DFT results

* Cd3Zn2SeTe4 [I-4m2]: SG4 min. optical phonon freq. at Γ (imag. as negative) 23.44 1/cm
* C$_2$MgN$_2$S$_2$ [P2$_1$/c, #14]: DFT-LDA effective mass of electrons 1.06 m_0
* Y$_2$RuNi [P4/mmm, #123]: DFT (PBEsol) (ρλ)_ab 33.30 10⁻¹⁶ Ω m², ρ$_0$ × λ (∥ c) 12.93 10⁻¹⁶ Ω m², ν (Hill average) 0.308, isotropic aggregate V$_P$ 4.783 km s⁻¹, polycrystalline shear wave velocity 2.521 km s⁻¹, Debye temperature Θ$_D$ from the average sound velocity 315.9 K
* Cs$_2$KH$_6$N$_3$ [Cm, #8]: DFT (PBEsol) (remark: doubtful: the cell and its end members may not have kept one structure) E$_{mix}$ (ref. CsH$_2$N and KH$_2$N, both Cm) 2.391 meV/atom
* FeNbF6 [Fm-3m], -1% biaxial strain in the (001) plane: DFT-LDA net spin moment 0.38 μB/atom
* Cu$_2$Al [P2$_1$/m, #11]: PET-OMAD-S (machine-learned potential) min. optical phonon freq. at Γ (imag. as negative) 56.26 1/cm
* ZrTi$_2$InB [P4/mmm, #123]: r2SCAN meta-GGA volumetric mass density 5.929 g/cm3, mean nearest-neighbour (NN) spacing 2.386 angstrom, a-axis length 4.365 angstrom, c lattice constant 4.595 angstrom, average nearest-neighbor distance at the 2-coordinate Zr site 2.298 angstrom
* GaAl$_4$N$_2$As$_3$ [I$\bar{4}$m2, #119]: r2SCAN meta-GGA (remark: without LO-TO splitting) ω$_{max}$(Γ) 567 1/cm
* Na$_2$Hf$_2$O$_5$ [C2/m, #12], +1.5% uniaxial deformation along [100], cell otherwise fixed: r2SCAN+D3(BJ) average high-frequency dielectric constant 2.890, zero-frequency electronic refractive index (directional average) 1.700
* AlYPd$_2$ [P4/mmm, #123], at the lattice parameters of MgYPd$_2$: r2SCAN meta-GGA (ρλ)_ab 10.43 10⁻¹⁶ Ω m², ρ$_0$ × λ (∥ c) 10.18 10⁻¹⁶ Ω m²
* TiCu$_2$ [Fd$\bar{3}$m, #227]: EAM (force field) Debye temperature Θ$_D$ from the average sound velocity 387.8 K
* As2S3 [C2/m]: MS0 (remark: doubtful: it includes the strain energy of another functional's geometry) ΔH$_f$ -0.08 eV atom⁻¹ [experimental value: As2S3 (α, orpiment, P21/c): formation enthalpy = -85.8 kJ/mol, or -0.178 eV/atom (298.15 K)]
* SrPtWO$_6$ [P312, #149], at the lattice parameters of BaPtWO$_6$: DFT (PBEsol) calculated minimum direct band gap 1.875 eV
* Mo [Im$\bar{3}$m, #229], biaxial ε$_∥$ = -0.8%, (111) plane: r2SCAN meta-GGA (ρλ)_ab 6.122 10⁻¹⁶ Ω m², ρ$_0$ × λ (∥ c) 6.115 10⁻¹⁶ Ω m², strain energy E$_s$ 2.803 meV/atom, direction-averaged in-plane stress σ$_{ip}$ (positive for tension) -3.583 GPa
* ordered IrAsTe$_{0.25}$Se$_{0.75}$ [R3, #146]: TPSS (remark: doubtful: it includes the strain energy of another functional's geometry) ΔH$_f$ -0.43 eV atom⁻¹
* ScBN2 [P2/m]: MGGAC mean density of states in a window of roughly ±0.4 eV centred on E$_F$ 0.109 states/eV per atom
* Ag$_2$PtF$_6$ [R$\bar{3}$, #148], [1$\bar{1}$00]–[0001] shear strain: +1.5%: DFT (PBEsol) calculated energy gap 2.15 eV
* La$_2$GaNiB$_2$N$_2$ [P$\bar{4}$m2, #115]: DFT (PBEsol) (remark: without LO-TO splitting) ω$_{max}$(Γ) 1010 1/cm
* Na6Ga2As3P [Cm]: r2SCAN meta-GGA m$_h$* (harmonic average over directions) 0.861 m_0
* HP-clinoenstatite MgSiO$_3$, pressure: 2 GPa: DFT (PBEsol) (remark: without LO-TO splitting) ω$_{max}$(Γ) 1058 1/cm [experimental value: MgSiO3 (R-3) at ambient pressure: highest zone-centre phonon = 802 cm⁻¹ (powder, 293 K, Raman spectroscopy)]
* Mo2GaC [C2/m]: PET-OMat-S (machine-learned potential) ΔH$_f$ -0.09 eV atom⁻¹
* Ag$_3$TeO$_4$F [P$\bar{4}$3m, #215]: optPBE-vdW ΔH$_f$ -0.70 eV atom⁻¹
* TaVSi$_2$Sb$_2$ [P4mm, #99]: PET-OMat-S (machine-learned potential) (remark: without LO-TO splitting) ω$_{max}$(Γ) 353 1/cm
* CdSnS$_2$ [C2/m, #12], biaxial ε$_∥$ = +2.4%, (001) plane: CHGNet 0.3.0 (machine-learned potential) V/N 23.0 Å3/atom